{"compound": "Se₃SiTl₂", "space_group": "#2", "system": "(001) plane strained biaxially by -2.4%, remaining dimensions unchanged", "method": "PBEsol", "lowest zone-center optical phonon frequency (negative if imaginary) [cm⁻¹]": 25.57}
{"compound": "BaGa", "space_group": "R-3m", "system": "-1.5% uniaxial strain along [11-20]", "method": "PET-OMat-S (machine-learned potential)", "remark": "without LO-TO splitting", "highest-frequency Γ mode without LO–TO splitting [cm⁻¹]": 202}
{"compound": "Ba₂C₄CaO₁₂Sr", "space_group": "#6", "method": "r2SCAN+rVV10", "volume [A^3/atom]": 13.7}
{"compound": "BeZn3Te4", "space_group": "P-4m2", "system": "-2.4% biaxial strain in the (100) plane", "method": "r2SCAN+D3(BJ)-ATM", "ε∞ (isotropic average)": 7.612, "directionally averaged long-wavelength refractive index": 2.759}
{"compound": "C₃CrMoW", "space_group": "#174", "method": "r2SCAN", "mean density of states in a window of roughly ±0.2 eV centred on EF [states/eV per atom]": 0.215}
{"compound": "HfN₄Ti₂V", "space_group": "#139", "method": "LDA", "remark": "not the ground state; doubtful", "mean density of states in a window of roughly ±0.2 eV centred on EF [states/eV per atom]": 0.570}
{"compound": "Mg3CdS4", "space_group": "P-4m2", "method": "SG4", "lowest zone-center optical phonon frequency (negative if imaginary) [cm⁻¹]": 56.50}
{"compound": "YAgS2", "space_group": "P3m1", "method": "HISS", "theoretical energy band gap [eV]": 3.60}
{"compound": "Cl₂FNa", "space_group": "#123", "method": "LAK", "formation enthalpy [eV per atom]": -1.51}
{"compound": "NScZr", "space_group": "#187", "system": "+1.5% isotropic strain within the (112̄0) plane", "method": "HSE06", "lowest zone-center optical phonon frequency (negative if imaginary) [cm⁻¹]": 45.75}
{"compound": "C₂InSiTi₄", "space_group": "#187", "method": "r2SCAN", "theoretical density [g/cm³]": 5.339, "average nearest-neighbour interatomic distance [Å]": 2.298, "lattice constant a [Å]": 3.093, "lattice constant c [Å]": 13.45, "average In-site bond length (12 nearest neighbors) [Å]": 3.054}
{"compound": "OsTi₃", "space_group": "#71", "method": "HSE06", "volume [A^3/atom]": 15.7}
{"compound": "HfMgPdZr", "space_group": "#99", "method": "PBEsol", "resistivity ρ at 300 K [μΩ-cm]": 18.7}
{"compound": "Y2RuAgC", "space_group": "P4/mmm", "method": "rSCAN", "mean density of states in a window of roughly ±0.2 eV centred on EF [states/eV per atom]": 0.442}
{"compound": "BaCaH₂N₂", "space_group": "#109", "method": "r2SCAN", "remark": "doubtful: the cell and its end members may not have kept one structure", "ΔH_mix relative to BaHN (I4mm) and CaHN (I4mm) [meV atom⁻¹]": 65.78}
{"compound": "HfZr2NbN4", "space_group": "Pmmm", "method": "PBEsol", "bulk modulus K [GPa]": 285}
{"compound": "GeRu₂", "space_group": "#189", "method": "HSE06", "remark": "doubtful: it includes the strain energy of another functional's geometry", "formation enthalpy [eV per atom]": -0.07}
{"compound": "C₂F₆S", "space_group": "#11", "method": "DD-r2SCANH", "theoretical direct band gap [eV]": 9.870}
{"compound": "As₄GaIn₆P₃", "space_group": "#160", "method": "PBEsol", "formation enthalpy [eV per atom]": -0.21}
{"compound": "MgPb2Sn2Te5", "space_group": "Imm2", "method": "WC", "remark": "doubtful: it includes the strain energy of another functional's geometry", "formation enthalpy [eV per atom]": -0.41}
{"compound": "Ge₂LaNi₂", "space_group": "#139", "method": "r2SCAN", "volume [A^3/atom]": 17.3}
{"compound": "AlAsGa₂P₂", "space_group": "#164", "system": "under an applied pressure of 6 GPa", "method": "r2SCAN", "mean density of states in a window of roughly ±0.2 eV centred on EF [states/eV per atom]": 0.372}
{"compound": "O₃SnSr", "space_group": "#63", "method": "PBEsol", "volume [A^3/atom]": 13.2, "measured": "O3SnSr (Pnma): volume 13.13 Å³/atom (diffraction)"}
{"compound": "BaHgP₂Sr", "space_group": "#36", "method": "PET-OMat-S (machine-learned potential)", "lowest zone-center optical phonon frequency (negative if imaginary) [cm⁻¹]": 46.46}
{"compound": "Ge₃Si₅", "space_group": "#115", "system": "+3.6% isotropic strain within the (110) plane", "method": "r2SCAN", "volume [A^3/atom]": 21.9}
{"compound": "Ta2Nb5", "space_group": "I4/mmm", "method": "r2SCAN+D3(BJ)-ATM", "volume [A^3/atom]": 17.8}
{"compound": "SnGe2", "space_group": "P-3m1", "method": "HSE06", "mean density of states in a window of roughly ±0.2 eV centred on EF [states/eV per atom]": 0.026}
{"compound": "Ag₃AlSn₂Sr₆", "space_group": "#5", "system": "-1% axial strain in the [001] direction", "method": "r2SCAN", "mean density of states in a window of roughly ±0.4 eV centred on EF [states/eV per atom]": 0.628, "energy relative to the unstrained structure [meV atom⁻¹]": 0.431, "uniaxial normal stress (compression negative) [GPa]": -0.484}
{"compound": "NNb", "space_group": "#109", "system": "-2.4% isotropic strain within the (001) plane", "method": "PBEsol+DMFT", "theoretical energy band gap [eV]": 0.32, "measured": "unstrained NNb (Fm-3m): band gap 0 eV (a metal, no gap)"}
{"compound": "GeMgN₂", "space_group": "#166", "method": "PBEsol", "theoretical energy band gap [eV]": 2.37, "measured": "GeMgN2 (Pna21): band gap 4.28 eV (film, optical transmittance)"}
{"compound": "CoMg", "space_group": "#221", "method": "LAK", "total magnetic moment per atom [μ_B/atom]": 0.86}
{"compound": "cubic BaSi₂", "method": "r2SCAN", "Hill shear modulus [GPa]": 38.73, "Hill-averaged Young's modulus [GPa]": 94.82, "C11 [GPa]": 95.08, "C12 [GPa]": 38.35, "C44 [GPa]": 47.72, "Poisson's ratio (Voigt–Reuss–Hill average)": 0.224}